First-principles data

triclinic K5Cu3O4 in #2 by r²SCAN+U => shear modulus 12 GPa, Young's modulus 32 GPa
tetragonal Mg2AgIn in #123 by r2SCAN => shear modulus 14 GPa, Young's modulus 38 GPa
monoclinic FeTi2NbO8 in #12 by r²SCAN+U => shear modulus 109 GPa, Young's modulus 280 GPa
rhombohedral Pb2Bi7Se in #160 by r²SCAN+rVV10 => shear modulus 10 GPa, Young's modulus 27 GPa
rhombohedral HfTaC2 in #166 by PBEsol => shear modulus 219 GPa, Young's modulus 527 GPa [measured: HfTaC2 (alloy, Fm-3m): Young's modulus 523.8 GPa]
orthorhombic Tl2Te2O7 in #74 by r2SCAN => shear modulus 61 GPa, Young's modulus 154 GPa
monoclinic Ni4VO4(PO4)F2 in #4 by r²SCAN+U => shear modulus 43 GPa, Young's modulus 111 GPa
hexagonal CaWN2 in #194 by r2SCAN => shear modulus 175 GPa, Young's modulus 425 GPa
tetragonal CeCmO4 in #129 by r2SCAN => shear modulus 53 GPa, Young's modulus 145 GPa
monoclinic Li2AgTaTe4 in #10 by r2SCAN => shear modulus 18 GPa, Young's modulus 47 GPa
ScHf5C6 in P4/mmm by r2SCAN => shear modulus 169 GPa, Young's modulus 408 GPa
B8 AlP by r2SCAN => shear modulus 57 GPa, Young's modulus 146 GPa